First-principles data

According to hybrid DFT (HSE06), ordered MgZr₀.₅Ti₀.₅O₃ (R3) has a calculated band gap of 5.16 eV.
According to DFT-PBEsol, Zn2SiO4-V (Imma) (-2.4% biaxial strain in the (100) plane) has a calculated band gap of 2.38 eV. As measured, unstrained Zn2SiO4 (willemite, R-3) has a band gap of 5.4 eV.
According to AM05, Hf₃Ta₂RuN₆ (P3m1) has a calculated band gap of 0.00 eV.
At the DFT-PBEsol level, MgHg5S2Te4 (P3m1) (-1.2% biaxial strain in the (0001) plane) shows a calculated band gap of 0.00 eV.
According to optB88-vdW, Ni2Ge (P-62m) has a calculated band gap of 0.00 eV.
According to hybrid DFT (HSE06), MgPb₃Hg₂Te₆ (C2) has a calculated band gap of 1.11 eV.
At the PBEsol+SOC level, Cr3Sn (Pm-3n) shows a calculated band gap of 0.00 eV.
According to GW (G₀W₀@HSE06), Rb₂HgSe₂ (C2/m) (with the lattice vectors of Cs₂HgSe₂) has a calculated band gap of 3.39 eV.
According to WC, FeSi₂ (Fm3̄m) has a calculated band gap of 0.00 eV. In the lab, FeSi2 (Cmce) shows a band gap of 0.87 eV (direct, optical absorption).
At the DFT (r2SCAN) level, CdO (R3m) (remark: doubtful: the gap is so narrow that the bands may be crossed or inverted) shows a calculated band gap of 0.11 eV. When CdO (Fm-3m) is measured, the band gap is 0.8 eV.
According to DFT (LDA), CaF₂ (Fm3̄m) (+0.5% uniaxial deformation along [111]) has a calculated band gap of 6.92 eV. As measured, unstrained CaF2 (Fm-3m) has a band gap of 12.2 eV.
At the ωB97X level, AuAgCl6 (P312) (at 0.5 GPa) (remark: doubtful) shows a calculated band gap of 5.51 eV.
According to DFT (r2SCAN), ZnGa₃AsTe₄ (P1) has a calculated band gap of 1.08 eV.
According to DFT (LDA), Rb₂KAu₃Bi₂ (R3̄m) has a calculated band gap of 0.94 eV.
According to DFT (LDA), YbPd₂Pt (P4/mmm) (+1.6% equibiaxial strain in (001)) has a calculated band gap of 0.00 eV.
At the PBE0 level, MgTiO₃ (P4mm) shows a calculated band gap of 5.53 eV. Experimentally, MgTiO3 (R-3) has a band gap of 3.7 eV (298 K).
According to DFT-PBEsol, GdAgOSe (P4/nmm) has a calculated band gap of 0.98 eV.
At the HSE06+D3 level, MoSe₂ (P6̄m2) shows a calculated band gap of 1.55 eV. When MoSe2 (2H, P63/mmc) is measured, the band gap is 1.1 eV (indirect).
At the DFT-PBEsol level, Li₄SrCS (P6̄m2) shows a calculated band gap of 0.21 eV.
At the HSE06+D3 level, ordered BiSbS₀.₅Te₂.₅ (P2/m) (+1.5% equibiaxial strain in (001)) shows a calculated band gap of 0.37 eV.
According to vdW-DF3-opt2, Rb₄PtAs₂ (R3̄m) (under an applied pressure of 4.5 GPa) has a calculated band gap of 0.00 eV.
At the HSE06@PBE level, ordered In₀.₅Al₀.₅P₀.₅As₀.₅ (Pmm2) (under an applied pressure of 6 GPa) shows a calculated band gap of 1.66 eV.
At the WC level, NaAu₃ZrTe₄ (Imm2) shows a calculated band gap of 0.36 eV.
According to DFT-PBEsol, Y₃In₃Se₂S₄ (P1) has a calculated band gap of 0.55 eV.
At the DFT (LDA) level, Hf₅Si (Cmmm) (under an applied pressure of 5 GPa) shows a calculated band gap of 0.00 eV.
According to WC, tetragonal KNbO₃ (+1% equibiaxial strain in (110)) has a calculated band gap of 1.57 eV.
At the MGGAC level, Sc₃TiO (Pm3̄m) (remark: not the ground state) shows a calculated band gap of 0.00 eV.
According to optPBE-vdW, rutile (TiO₂) has a calculated band gap of 1.87 eV. In experiments on TiO2 (P42/mnm), the band gap is 3.0 eV (rutile, bulk).
According to r2SCAN+D3(BJ), ordered GaTe₀.₅Se₀.₅ (P3m1) has a calculated band gap of 0.74 eV. Experiment gives GaTe0.5Se0.5 (alloy, monoclinic, C2/m) a band gap of 1.8 eV (nanostructure, photoluminescence).
According to mTASK, Cs₃K₂AuSb₂ (R3̄m) (with the lattice vectors of Cs₃K₂AuAs₂) has a calculated band gap of 2.43 eV.
According to HSE06+D3(BJ), C₄H₃Cl₂NS (P2₁/c) (under an applied pressure of 3 GPa) has a calculated band gap of 3.90 eV.
At the HSE06+D3 level, AlSbSe (P2₁/m) (with the lattice vectors of AlAsSe) shows a calculated band gap of 1.21 eV.